First-principles data

- rock-salt RbBr [Fm-3m], at 1.5 GPa: GW (G0W0@PBE) calculated Eg^dir 6.964 eV; vs experiment: RbBr (NaCl structure, Fm-3m) at ambient pressure: band gap = 7.51 eV
- rutile MgF2 [P42/mnm], -2% uniaxial strain along [001]: PBE+D3(BJ) calculated Eg^dir 7.090 eV; vs experiment: unstrained MgF2 (P42/mnm): band gap = 12.0 eV
- tetragonal Ge3Si [P-4m2], under uniaxial strain of +3% in the [001] direction: MS2 calculated Eg^dir 1.031 eV
- fluorite cadmium difluoride: GW (G0W0@PBE) calculated Eg^dir 6.339 eV; vs experiment: smallest direct gap = 8.4 eV